Computed values

formula  space group  functional  theoretical minimum direct band gap [eV]  experimental value
MgO2  Pa-3  HSE06 hybrid DFT  6.689  MgO2 (Pa-3): optical gap = 4.41 eV (nanostructure, UV-Vis absorption)